| formula | space group | case | theory | remark | result | observed |
|---|---|---|---|---|---|---|
| stannite Cu2SiTe4Zn | I-42m | - | r2SCAN+rVV10 | - | formation energy from the elements -0.21 eV per atom | - |
| Cu3Au3Nb2Se8 | P222 | - | r²SCAN | - | ρ 6.62 g cm⁻³; energy relative to competing phases 21 meV atom⁻¹; cohesive energy 3.95 eV per atom | - |
| rubidium beryllium phosphate (RbBePO4) | Pna21 | - | r²SCAN | - | formation energy from the elements -2.70 eV per atom | - |
| cesium dithionate (Cs2S2O6) | P63mc | (10-10) face | r2SCAN+rVV10 | may be polar | surface energy γ 0.73 J/m^2 | - |
| pyrochlore lead pyrotantalate | - | (111) face | r²SCAN | may be polar | surface energy γ 1.42 J/m^2 | - |
| CuF2O2Sr2 | I4/mmm | - | r2SCAN+U | - | mean atomic volume 14.4 Å³ per atom | - |
| BiMnAuO5 | Pbam | - | r2SCAN+U | - | maximum local magnetic moment 2.52 Bohr magnetons; spontaneous magnetization 0.00 T; E(lowest non-FM order) − E(FM) -1 meV per magnetic atom | - |
| hexafluoroethane (C2F6) | R-3 | - | HSE06 | - | calculated minimum direct band gap 11.87 eV | - |
| CoCuNi2 | P4/mmm | - | r²SCAN | - | incompressibility 199 GPa | - |
| MgWMo2N6 | R3m | temperature: 300 | Boltzmann equation in r2SCAN | - | isotropic average of the lattice thermal conductivity at 300 K at the r2SCAN level 76.1 W/m·K; lattice thermal conductivity along the least conductive direction at 300 K (BTE, r2SCAN) 30.09 W/m·K; anisotropy factor κ_lat(max)/κ_lat(min) at T = 300 K from the BTE with the r2SCAN meta-GGA 3.29; average frequency-normalised phonon linewidth at 300 K (Boltzmann transport, r2SCAN) 0.31 %; relative coherence contribution to the lattice thermal conductivity at 300 K (BTE, r2SCAN) 0.10 % | - |
| P2O5 | C2/c | (110) surface | GGA-PBEsol | - | surface energy γ 0.57 J/m^2 | - |
| MgNiMnF6 | Pmn21 | temperature: 300 | Boltzmann equation in r2SCAN+U | without scattering by spins | average lattice thermal conductivity at 300 K (r2SCAN+U) 7.40 W/m·K; r2SCAN+U BTE phonon thermal conductivity κ_ph in the direction of poorest heat conduction at 300 K 4.81 W/m·K; lattice thermal conductivity anisotropy κ_max/κ_min at 300 K (r2SCAN+U, BTE) 2.34 | - |
| Ca2AgTaO6 | P21/m | - | r²SCAN | - | magnetic moment 0.00 μ_B/atom | - |
| Mg4N7Zr3 | R3 | - | r²SCAN | - | ρ 4.91 g cm⁻³; energy relative to competing phases 76 meV atom⁻¹; cohesive energy 5.52 eV per atom; DOS at the Fermi level 0.44 per eV per atom | - |
| LiBaN | P42/mmc | - | r2SCAN+rVV10 | - | magnetic moment 0.00 μ_B/atom | - |
| AgCuSb2Se4 | P21/m | - | r²SCAN | - | magnetic moment 0.00 μ_B/atom | - |
| CsF2NbO2 | Pc | - | GGA-PBEsol | - | incompressibility 50 GPa | - |
| K3NaBe2F8 | P-3m1 | (01-11) surface | r²SCAN | - | surface energy γ 0.41 J/m^2 | - |
| Bi3Po2Te2 | R-3m | start: r²SCAN | G₀W₀@r2SCAN | - | G0W0 quasiparticle lifetime of electrons 2 eV above the Fermi level 5.3 fs; inelastic mean free path (IMFP) of 2 eV electrons from G₀W₀ 3.8 nm; τ_h at 2 eV (G₀W₀) 12.0 fs; hole λ_inel (2 eV, G₀W₀) 8.8 nm; inelastic mean free path (IMFP) of 5 eV electrons from G₀W₀ 2.5 nm | - |
| silicon monotelluride (SiTe) | R3m | - | r2SCAN+rVV10 | - | ρ 5.22 g cm⁻³; energy relative to competing phases 316 meV atom⁻¹; cohesive energy 3.43 eV per atom | - |
| scandium oxide (Sc2O3) | Pna21 | - | r2SCAN, of the electrons alone, at long wavelengths | - | optical birefringence 0.064; optical refractive index 2.047 | Sc2O3 (Ia-3): refractive index = 1.96 (polycrystal, at 1060 nm) |
| Co3MgNb2Sb3 | Imm2 | - | HSE06 | - | calculated minimum direct band gap 1.52 eV | - |
| Mo3Re4W | Pm | - | r²SCAN | - | incompressibility 326 GPa | - |
| magnesium antimonide (Mg3Sb2) | P2/m | temperature: 300 | Boltzmann equation in PET-MAD, on a structure that the potential relaxed and DFT didn't | - | proportion of lattice thermal conductivity due to interband phonon tunnelling at 300 K (Boltzmann transport, machine-learned interatomic potential) 35.59 %; relative weight of the four-phonon channel in the scattering of phonons that carry heat, from MLIP-based Boltzmann transport at 300 K 14.9 %; phonon mean free path at 50% cumulative lattice thermal conductivity at 300 K (BTE, machine-learning potential) 3.8 nm; lattice thermal conductivity κ_a at 300 K (Boltzmann transport, ML potential) 0.49 W/m·K; bb component of the lattice thermal conductivity tensor at 300 K (BTE with MLIP force constants) 0.83 W/m·K; c-axis phonon thermal conductivity κ_ph at T = 300 K (Boltzmann transport equation, MLFF) 0.45 W/m·K | Mg3Sb2 (P-3m1): thermal conductivity = 1.55 W/(m K) (single crystal, in the basal plane, steady state below 300 K), thermal conductivity = 1.4 W/(m K) (300 K, lattice part, undoped p-type, approximate) |